First-principles data

With r2SCAN, we obtain for tetragonal Ca4Sr8Ba (I4/m, tetragonal) a ratio of the second-greatest to the greatest of the three principal plasma energies of 0.89, a share of sunlight that a flat surface absorbs of 29 %, a transmittance of daylight through a film 10 nm thick of 67 %, a plasmonic quality −ε1/ε2 at 633 nm of 1.89, a reflectance at 633 nm of 74 % and a contrast of the reflectance between polarisations at 633 nm of 4 points. With r2SCAN, we obtain for betaII-ZnLi2SiO4 a theoretical least direct gap of 4.65 eV. Calculations on chalcopyrite MgSiP2 (I-42d) with r2SCAN yield a depth of absorption at 30.4 nm by TDDFT of 305.0 nm, a depth of absorption at 58.4 nm by TDDFT of 44.4 nm, a reflectance at 30.4 nm by TDDFT of 0.12 % and a reflectance at 58.4 nm by TDDFT of 4.9 %. Calculations on a trigonal PdCs2C2(21-30) slab (P-3m1, trigonal) with r2SCAN yield a surface energy of 0.30 J/m2. Calculations on cubic MnU (I2_13, cubic) with r2SCAN yield a largest atomic moment of 3.11 μB, a magnetisation of 0.39 T and a size of the spin polarisation at Fermi level of 38 %. Calculations on a monoclinic Nb2TaC2(131) slab (C2/c, monoclinic) with r2SCAN yield a surface energy of 2.23 J/m2. With r2SCAN, we obtain for an orthorhombic Ga3ZnTh4(001) slab (Imm2, orthorhombic) a surface energy of 0.97 J/m2. With PBEsol, for the best-conducting or the mean polarisation, we obtain for tetragonal Ti2Si (I4/mcm, tetragonal) (wavelength: 633, thickness: 10) (remark: above a zero of ε1 at 2.25 eV that is too damped to count) an energy of the lowest plasmon for the best-conducting or the mean polarisation of 17.73 eV. Calculations on tetragonal Fe3Si (I-42m, tetragonal) with r2SCAN yield a shear modulus of 64 GPa and a Young's modulus of 170 GPa. As measured, Fe3Si (Fm-3m) has a shear modulus of 88 GPa (experimental value quoted from Rausch and Kayser) and a Young's modulus of 203.07 GPa. Calculations on tetragonal AlAgSiSe4 (I-4, tetragonal) with HSE06 yield a theoretical least direct gap of 3.42 eV. Calculations on monoclinic CaSnAs2O8 (C2/m, monoclinic) with r2SCAN yield a volume of 13.6 Å³/atom. With r2SCAN with the gap of HSE06, with independent particles, we obtain for rhombohedral OsNiF6 (R-3, rhombohedral) a film's extinction coefficient k at 248 nm of 0.60 and a film's refractive index n at 248 nm of 1.71. With r2SCAN, we obtain for a tetragonal Co4Mn3Ge(112) slab (I4/mmm, tetragonal) a surface energy of 2.17 J/m2. Calculations on orthorhombic Ni2FeB (Pnma, orthorhombic) with r2SCAN yield a density of 8.02 g/cm³, an energy above competing phases of 37 meV/atom, a cohesive energy of 5.24 eV/atom and a states at Fermi level of 0.53 per eV per atom. With r2SCAN+rVV10, we obtain for tetragonal Be2GeSiP4 (I-4, tetragonal) a formation energy of -0.40 eV/atom. Calculations on tetragonal Ga2GeTe (I-42d, tetragonal) (temperature: 600, bands: hse06, carriers: electrons, doping: 19) with strained cells' stresses (r2SCAN+rVV10) yield a longitudinal modulus, as AMSET was given it of 101 GPa.